At the PBEsol level, the Nb-Ta compound NbTa₇ (space group No. 123) shows an atomic volume of 17.7 Å³ per atom. At the PBEsol level, the Fe-Cu-Ga compound FeCu₂Ga₄ (space group No. 139) (biaxial ε_∥ = -3%, (100) plane) shows an atomic volume of 13.2 Å³ per atom. According to HSE06, MgZn2C3N6 (space group C2/m) has a calculated band gap of 3.78 eV. At the PBEsol level, nickel gallium arsenide (NiGaAs) (space group No. 216) shows a density of states within about 0.2 eV of the Fermi energy of 0.329 states/eV per atom, an average Fermi velocity of 6.929 10⁵ m/s, an arithmetic mean of the Voigt and Reuss shear moduli of 33.88 GPa, a Hill-averaged Young's modulus of 93.08 GPa, an elastic modulus C11 of 161.9 GPa and an elastic modulus C12 of 103.2 GPa. At the MN12-SX level, Na2PtSe2 (space group Cmc21) shows a calculated band gap of 1.95 eV. At the r²SCAN+D3(BJ) level, hafnium disulfide (HfS₂) (space group No. 186) shows a lowest zone-center optical phonon frequency (negative if imaginary) of 18.89 cm⁻¹. At the HSE06+D3(BJ) level, TiBr₂Cl (space group No. 1) shows a magnetic moment per atom of 0.25 μB/atom. At the AM05 level, AgH₃N₃C₃O₃Cl (space group No. 160) shows a direction-averaged optical dielectric constant of 2.784, a polarization-averaged long-wavelength refractive index of 1.669 and a birefringence (n_e − n_o) of -0.248. At the r²SCAN+D3(BJ) level, In3AlP3As (space group Cm) shows a calculated band gap of 1.29 eV. According to PBEsol, Rb₂CdI₃Cl (space group No. 71) (remark: without LO-TO splitting) has a highest-frequency Γ mode without LO–TO splitting of 204 cm⁻¹. At the HSE06 level, Ga₂AlPTe₃ (space group No. 8) shows a calculated band gap of 0.82 eV. At the MS-PBEl level, L21 YCu₂In shows an atomic volume of 18.0 Å³ per atom. In experiments on it, the volume is 17.98 Å³/atom (diffraction). According to PBEsol, hexagonal perovskite barium nickelate (uniaxial [0001] strain of -3%, laterally clamped) has a calculated band gap of 1.10 eV. At the HSE06 level, zirconium tantalum tungsten germanide (ZrTaW₂Ge₂) (space group No. 99) (using the ZrTaV₂Ge₂ cell parameters) shows a lowest zone-center optical phonon frequency (negative if imaginary) of 103.0 cm⁻¹. According to MACE-MPA-0 (machine-learned potential), the Ru-Pt-Ni compound Ru₃Pt₂Ni (space group No. 123) (+1.5% biaxial strain parallel to (100), zero out-of-plane strain) (remark: without LO-TO splitting) has a highest-frequency Γ mode without LO–TO splitting of 181 cm⁻¹. At the r2SCAN level, the Hf-Ru-Cu compound Hf₂RuCu (space group No. 225) (-1.6% uniaxial strain parallel to [110]) (remark: without LO-TO splitting) shows a highest-frequency Γ mode without LO–TO splitting of 167 cm⁻¹. At the rVV10 level, the Ta-Mo-Ir compound Ta₂MoIr (space group No. 225) shows a density of states within about 0.2 eV of the Fermi energy of 0.768 states/eV per atom and an average Fermi velocity of 4.069 10⁵ m/s. At the PBEsol level, the Zr-Zn compound ZrZn₃ (space group No. 194) shows an intrinsic resistivity at 300 K of 32.7 micro-ohm cm. At the r2SCAN level, the Mn-Co-Ga compound Mn₂CoGa (space group No. 99) shows a formation energy from the elements of -0.11 eV/atom. At the TASK level, lanthanum gallium selenide (LaGaSe₂) (space group No. 4) shows a calculated band gap of 1.19 eV. At the r²SCANh level, thallium silver selenide (TlAgSe) (space group No. 129) (using the KAgSe cell parameters) shows a calculated band gap of 1.04 eV. According to PBEsol, GaBNP (space group P3m1) (-1.2% biaxial strain in the (0001) plane) has an ε_⊥ (normal to the (0001) plane) of 0.276 %. At the optB88-vdW level, Cs₂CdGeCl₆ (space group No. 225) (remark: doubtful: it includes the strain energy of another functional's geometry) shows a formation energy from the elements of -1.67 eV/atom. At the PET-OMat-S (machine-learned potential) level, c-boron phosphide shows an atomic volume of 11.7 Å³ per atom. As measured, it has a volume of 11.77 Å³/atom (diffraction). According to WC, the Nb-Ga compound Nb₂Ga (space group No. 189) has a calculated band gap of 0.00 eV. According to PBEsol, the Ba-Al-Pt-Au compound BaAl₂PtAu (space group No. 107) has a lowest zone-center optical phonon frequency (negative if imaginary) of 77.21 cm⁻¹, a phonon contribution to the basal-plane electrical resistivity at 300 K of 20.27 micro-ohm cm, a phonon-limited electrical resistivity ρ_c at 300 K of 61.04 micro-ohm cm, a λ of 0.682 and an electron mean free path (EMFP) at 300 K of 4.966 nm. According to r2SCAN, RbMg₄P₂As (space group No. 123) (uniaxial [100] strain of +3.6%, laterally clamped) has a lowest zone-center optical phonon frequency (negative if imaginary) of 20.76 cm⁻¹. At the PET-OMat-S (machine-learned potential) level, the Ni-Cu-Al compound Ni₃CuAl₂ (space group No. 156) shows a B_0 of 141 GPa. According to r2SCAN, the Hf-Pt-Pd compound Hf₄PtPd (space group No. 123) (uniaxial [001] strain of +2.4%, laterally clamped) (remark: doubtful) has an E(ε) − E(0) of 5.894 meV per atom. At the HSE06 level, SrGaTlS4 (space group P4/nbm) (remark: without LO-TO splitting) shows a highest-frequency Γ mode without LO–TO splitting of 359 cm⁻¹. According to PBEsol, potassium rubidium zinc selenide (KRb₃Zn₂Se₄) (space group No. 8) has a speed of sound (shear waves, polycrystal) of 1.566 km s⁻¹ and a Θ_D (elastic) of 166.4 K. At the HSEsol+SOC level, tetragonal LiYO₂ (remark: without LO-TO splitting) shows a highest-frequency Γ mode without LO–TO splitting of 526 cm⁻¹.